Computed values

At the PET-OMAD-S (machine-learned potential) level, GaSnZn2Zr2 in P-6m2 shows a bulk modulus of 107 GPa.
According to HSE06, K3O9SbTa2 in P-3m1 has a calculated band gap of 4.59 eV.
According to PET-MAD-S 1.6 (machine-learned potential), Li3N in Pm-3m has a volume of 14.5 Å³/atom. In the lab, Li3N (P6/mmm) shows a volume of 11.36 Å³/atom (diffraction).
At the PET-OMAD-S (machine-learned potential) level, ordered Mo0.75W0.25Se3 in R-3 shows a volume of 21.4 Å³/atom.
According to SG4, Li2ZnAsS4 in I-42m has an energy of formation of -0.60 eV/atom.
At the MACE-MPA-0 (machine-learned potential) level, In4AsPSb2 in I-4 shows an energy of formation of -0.17 eV/atom.
According to PBEsol, Al5As3InP3 in P3m1 ((0001) in-plane biaxial strain of -2%) has a volume of 21.8 Å³/atom.
According to HSE12s, CdHg4Zn3Se8 in P3m1 (on the lattice of CdHg4Zn3S8) has a calculated band gap of 0.72 eV.
According to PBEsol, Mn2FeMoO6 in R3 (remark: doubtful) has a density of states within about 0.2 eV of the Fermi level of 0.574 states/eV per atom, a spin polarisation near the Fermi level of -55.93 %, a shear modulus (Hill average) of 34.16 GPa, a Young's modulus (Hill average) of 95.64 GPa, an elastic constant C11 of 197.6 GPa and an elastic constant C12 of 130.0 GPa.
At the PBEsol level, YScCuIn in F-43m shows an elastic Debye temperature of 250.1 K.
At the PBEsol level, NiSn2 in Fm-3m shows a lowest optical phonon at the zone centre (negative if imaginary) of 146.8 cm⁻¹.
According to rVV10, Ge2Sc2S2Te3 in R3m has an energy of formation of -0.88 eV/atom.